DFT results

Rh$_2$Ga$_2$Sn [P-3m1] was studied in PET-OMAD-S (machine-learned potential) (remark: without LO-TO splitting), where its highest optical phonon frequency at Γ equals 233 cm⁻¹.

Within SOGGA, Sn$_3$SeTe$_2$ [P3m1] (33% unlike-species pairs, P3m1 ordering) is found to have a ΔE relative to the P-3m1 ordered structure (33% unlike pairs) of 0.001 meV/atom.

In experiments on unstrained YbPt (Pnma), the volume is 20.63 Å³/atom (diffraction). YbPt [Pm-3m] (biaxial ε$_∥$ = +2.4%, (111) plane) was studied in r2SCAN+rVV10, where its atomic volume equals 19.6 Å^3/atom.

Cu$_2$In$_2$SnSb [R3m] was studied in DFT-r2SCAN, where its E$_{form}$ equals 0.01 eV/atom.

Experiment gives C11H12FIN4O3 (P1) at ambient pressure a volume of 10.30 Å³/atom (293 K, diffraction). Within rVV10, C$_{11}$H$_{12}$FIN$_4$O$_3$ [P1] (external pressure of 2 GPa) is found to have an atomic volume of 8.9 Å^3/atom.

Within DFT-PBEsol, CmS$_2$ [P2$_1$/m] is found to have an atomic volume of 19.6 Å^3/atom.

PdNb$_2$S$_6$ [C2/m] (+2.4% biaxial strain in (010), no Poisson relaxation) was studied in vdW-DF2, where its DOS near E$_F$ (about ±0.2 eV) equals 0.149 states/eV per atom, its total energy per atom referenced to zero strain equals 7.461 meV/atom and its mean in-plane normal stress in the tension-positive convention equals 2.127 GPa.

Within HISS, BaPbO$_2$ [P4/mmm] is found to have an average electron effective mass of 0.23 m_0.